crystal; symmetry; case; experimental value; functional; result
huntite-type YAB; -; temperature: 300; thermal conductivity = 11.591 W/(m K) (single crystal, along c); Boltzmann equation in PET-MAD, on a structure that the potential relaxed and DFT didn't; "mean lattice thermal conductivity at 300 K by the Boltzmann equation in a learned potential 8.79 W/(m K); lattice thermal conductivity in its best direction at 300 K by the Boltzmann equation in a learned potential 10.06 W/(m K); lattice thermal conductivity in its worst direction at 300 K by the Boltzmann equation in a learned potential 8.15 W/(m K); ratio of the best direction's lattice thermal conductivity to the worst's at 300 K by the Boltzmann equation in a learned potential 1.23; mean lattice thermal conductivity with one isotope of each element at 300 K by the Boltzmann equation in a learned potential 8.84 W/(m K); mean width of the phonons, as a share of their frequency, at 300 K by the Boltzmann equation in a learned potential 1.2 %"
MgBaSbAs; I4/mmm, tetragonal; -; -; r2SCAN+rVV10, for the best-conducting or the mean polarisation; energy of the lowest plasmon for the best-conducting or the mean polarisation 1.92 eV
thallium(I) iodate; R3m, rhombohedral; -; -; r2SCAN, for one domain at 0 K; size of the longitudinal piezoelectric coefficient d along c 58.2 pC/N
SnRe3SbAs5; Cmce, orthorhombic; -; -; r2SCAN+rVV10; formation energy -0.07 eV per atom
SnPb2I2Cl4; R-3m, rhombohedral; -; -; r2SCAN+rVV10; formation energy -1.09 eV per atom
ZnPd(CN)4; P42/mcm; -; -; r2SCAN, of the electrons alone, at long wavelengths; "refractive index 1.610; birefringence 0.125"
BiLiOBr2; P4/nmm, tetragonal; -; -; HSE06; calculated band gap 3.13 eV
Nb6AuAl; Pm-3; -; -; r²SCAN; volume 17.6 Å³ per atom
LiWO3(OH); P-1; -; -; r²SCAN; formation energy -2.08 eV per atom
hafnium nitride; P6_3/mmc, hexagonal; -; HfN (Fm-3m): volume = 11.53 Å³/atom (diffraction); r2SCAN+rVV10; volume 11.5 Å³ per atom
O3-RhNaO2; -; -; volume = 10.75 Å³/atom (diffraction); r²SCAN; volume 10.8 Å³ per atom
scheelite-type scandium vanadate; -; -; -; r²SCAN; "electronic permittivity 5.53; lowest optical vibration at Γ 185 cm⁻¹; highest vibration at Γ, with the longitudinal shift 914 cm⁻¹; mean frequency of the polar vibrations 263 cm⁻¹"